Crystal & Symmetry & Case & Functional & Remark & Result & expt. \\
\hline
NaLiNb$_{2}$O$_{6}$ & R3 & - & PBEsol & - & computed band gap 3.12 eV & - \\
calcite-type GaBO$_{3}$ & R$\bar{3}$c & (0001)-plane biaxial strain: +3% & PBEsol & doubtful & energy relative to the unstrained cell 22.33 meV/atom & - \\
TiTaAl$_{6}$ & Cmmm & - & PBEsol+SOC & doubtful: it includes the strain energy of another functional's geometry & formation energy -0.37 eV/atom & - \\
MnFeBr$_{4}$ & - & free-standing 2D crystal, uniaxial strain of +2% in the sheet plane, transverse to the shortest primitive vector & RPBE & - & computed band gap 0.00 eV & - \\
HgBr & I4/mmm & - & MACE-MPA-0+D3(BJ) (machine-learned potential) & - & volume 31.6 Å³/atom & volume = 30.00 Å³/atom (diffraction) \\
Y$_{2}$O$_{3}$ & Pbcn & - & LAK & - & computed smallest direct gap 5.044 eV & Y2O3 (Ia-3): band gap = 5.6 eV (approximate) \\
TaNbC & P3m1 & +1% uniaxial strain along [1-100] & PBEsol & - & mean transverse strain -0.263 % & - \\
Al$_{2}$B$_{2}$N$_{3}$P & P3m1 & - & PBE+D3(BJ) & - & density 2.721 g/cm³; mean distance to the nearest neighbour 1.861 Å; lattice constant a 2.645 Å; lattice constant c 14.96 Å; mean distance from the Al site to its first shell of neighbours 2.345 Å & - \\
rutile (TiO$_{2}$) & - & - & HSE06 & - & computed band gap 3.40 eV & band gap = 3.0 eV (rutile, bulk) \\
SnSe2O6 & Pa-3 & +0.75% uniaxial strain along [001] & PBEsol & - & energy relative to the unstrained cell 0.051 meV/atom; uniaxial stress, positive in tension 0.186 GPa & - \\
W$_{2}$CO & Cc & at 4 GPa & PBE & - & volume 10.6 Å³/atom & - \\
Mg$_{4}$HfSiO$_{8}$ & F$\bar{4}$3m & - & MACE-MPA-0+D3(BJ) (machine-learned potential) & - & shear modulus (Hill average) 72.16 GPa; Young's modulus (Hill average) 187.8 GPa; elastic constant C11 241.0 GPa; elastic constant C12 115.4 GPa; elastic constant C44 79.17 GPa; Poisson's ratio (Hill average) 0.301 & - \\
AsSbSeTe$_{2}$ & R3m & - & vdW-DF-C09 & doubtful: the gap is so narrow that the bands may be inverted & mean electron effective mass 0.10 m_e & - \\
Hg$_{2}$STe & P3m1 & - & PET-OMAD-S (machine-learned potential) & - & shear modulus (Hill average) 8.13 GPa; Young's modulus (Hill average) 23.06 GPa; elastic constant C11 61.87 GPa; elastic constant C12 40.87 GPa; elastic constant C13 33.68 GPa; elastic constant C33 81.45 GPa & - \\
L10 CoPt & P4/mmm & no spin & PBEsol & - & lattice constant a 2.649 Å; lattice constant c 3.592 Å; density 16.73 g/cm³; mean distance to the nearest neighbour 2.595 Å & CoPt (P4/mmm): a = 2.691, c = 3.684 Å (diffraction); CoPt (phase not stated): density = 15.7 g/cm³ (X-ray density) \\
GaS & Fm$\bar{3}$m & - & r²SCAN & - & density of states within about 0.2 eV of the Fermi level 0.405 states/eV per atom & - \\
Sn$_{2}$GeTe$_{3}$ & P$\bar{3}$m1 & (11$\bar{2}$0)-plane biaxial strain: -2% & PET-MAD-S 1.6 (machine-learned potential) & - & energy relative to the unstrained cell 6.313 meV/atom; mean in-plane stress, positive in tension -1.723 GPa & - \\
SrFe$_{2}$Al$_{2}$O$_{6}$ & I4cm & - & r²SCAN & - & largest spin moment on one atom 3.670 μB & - \\
Sr$_{2}$CdMoS$_{6}$ & I4/m & - & LDA & doubtful: it includes the strain energy of another functional's geometry & formation energy -1.10 eV/atom & - \\
Ge$_{2}$Ga$_{2}$Te$_{5}$ & P$\bar{3}$m1 & (0001)-plane biaxial strain: +1.2% & rVV10 & doubtful: the k-mesh, or the interpolation on it, may be too coarse & density of states within about 0.2 eV of the Fermi level 0.451 states/eV per atom & - \\
SbB$_{7}$P$_{8}$ & Pmm2 & - & PBE+D3 & - & density of states within about 0.4 eV of the Fermi level 0.235 states/eV per atom & - \\
K$_{2}$AgF$_{3}$ & P$\bar{3}$m1 & - & PBE & - & lowest optical phonon at the zone centre (negative if imaginary) 69.47 cm⁻¹ & - \\
NaBr$_{2}$F & P4/mmm & - & PBEsol & without LO-TO splitting & highest zone-center phonon frequency 286 cm-1 & - \\
LuScB$_{2}$S$_{6}$ & R$\bar{3}$ & - & revTPSS & doubtful: the result may have an error that comes from the set-up or the analysis & mean electron effective mass 0.87 m_e & - \\